Compound  Symmetry  Case  Method  Remark  Result  observed
hexagonal Mo$_3$ZrN$_4$  P$\bar{6}$m2  -  optB88-vdW  -  V/N 11 Å^3/atom  -
cubic CaSnF$_6$  Fm$\bar{3}$m  at the lattice parameters of CaPbF$_6$  HSE06@PBE  -  theoretical E$_g$ (direct) 7.709 eV  -
rhombohedral BeZnSeTe  R3m  -1% isotropic strain within the (0001) plane  HSE06@PBE  -  theoretical band-gap energy 2.4 eV  -
trigonal Rb$_2$PtC$_2$  P$\bar{3}$m1  -  DFT (PBEsol)  without LO-TO splitting  maximum zone-center phonon frequency (no LO-TO splitting) 1791 1/cm  highest zone-centre phonon 1833 cm⁻¹ (powder, Raman)
GaB3P4  P-43m  -  DFT (LDA)  -  electron effective mass m* 0.23 m0  -
α-Zr$_2$N$_2$S  -  +2% isotropic strain within the (0001) plane  mBJ  -  theoretical band-gap energy 1.2 eV  Zr2N2S (P63/mmc): optical gap 2.9 eV (film, nanostructure, 99 nm, ellipsometry)
antifluorite Rb2S  Fm-3m  at 2 GPa  DFT (PBEsol)  -  theoretical band-gap energy 2.2 eV  -
tetragonal Nb$_2$W$_2$CN  P4mm  -  PET-MAD-S 1.6 (machine-learned potential)  -  elastic stiffness coefficient c$_{44}$ 125.6 GPa; ν$_{VRH}$ 0.280; polycrystalline longitudinal elastic wave velocity v$_l$ 5.978 km/s; transverse sound velocity v$_t$ of the polycrystalline aggregate 3.304 km/s; Debye temperature from elastic constants 468.9 K  -
hexagonal Mo$_2$CAl  P$\bar{6}$m2  at the lattice parameters of Mo$_2$CSi  DFT (r2SCAN)  -  basal-plane ρλ 8.961 10⁻¹⁶ Ω m²; ρλ along the c-axis 21.71 10⁻¹⁶ Ω m²  -
delafossite CuScO2  R-3m  -  DFT (PBEsol)  without LO-TO splitting  maximum zone-center phonon frequency (no LO-TO splitting) 693 1/cm  -
alpha-dilithium oxide  -  (001) in-plane biaxial strain of +2%, no out-of-plane cell relaxation  DFT (PBEsol)  -  mean distance to the closest neighbouring atom 2.011 Å; d$_{min}$(Li–first shell) 2.011 Å; maximum first-shell bond length around lithium 2.011 Å  -
Na7LiS4  P-43m  -  DFT (PBEsol)  doubtful  orientationally averaged effective hole mass (harmonic average) 0.943 m0  -
B1 rubidium chloride  -  -  DFT (PBEsol)  -  V/N 35 Å^3/atom  volume 35.60 Å³/atom (diffraction)
CuZnO2  I-42d  -  DFT (PBEsol)  -  net magnetic moment μ 0.2 μB/atom  -
trigonal Sc$_3$RhAu$_2$  P$\bar{3}$m1  -  PET-OMAD-S (machine-learned potential)  -  V/N 18 Å^3/atom  -
rhombohedral TaNbMoC$_2$  R3m  -  DFT (PBEsol)  -  bulk modulus 290 GPa  -
calcium dicarbide-I  -  at 20 gigapascals  DFT (r2SCAN)  -  V/N 13 Å^3/atom  CaC2 (P-1) at ambient pressure: volume 16.32 Å³/atom (diffraction)
tetragonal VZrTiN$_3$  I4mm  -  RPBE  doubtful: it includes the strain energy of another functional's geometry  ΔE$_f$ -1.4 eV per atom  -
HfZr2NbN4  P-6m2  -  vdW-DF-cx  -  V/N 11 Å^3/atom  -
TaTiMo2  Cmm2  -  DFT (PBEsol)  -  DOS near E$_F$ (about ±0.2 eV) 1.091 states/eV per atom; average Fermi velocity 3.785 10⁵ m/s; arithmetic mean of the Voigt and Reuss shear moduli 73.02 GPa; Hill Young's modulus E$_H$ 196.1 GPa; Drude plasma energy ħω_p averaged over directions 6.148 eV; bulk resistivity × MFP, directional mean 6.694 10⁻¹⁶ Ω m²  -
trigonal WSiC$_2$  P3m1  -  RPBE  -  DOS near E$_F$ (about ±0.2 eV) 0.263 states/eV per atom; average Fermi velocity 4.660 10⁵ m/s  -
B4 magnesium selenide  -  at 3 gigapascals  DFT (PBEsol)  -  V/N 25 Å^3/atom  -
hexagonal lanthanum(III) oxide  P$\bar{3}$m1  uniaxially strained by +1% along [11$\bar{2}$0], zero transverse strain  DFT (PBEsol)  -  theoretical band-gap energy 3.7 eV  unstrained La2O3 (P-3m1): band gap 5.5 eV
BaCu2S2  I4/mmm  -  PBE0  -  theoretical E$_g$ (direct) 2.012 eV  BaCu2S2 (α, Pnma): band gap 2.3 eV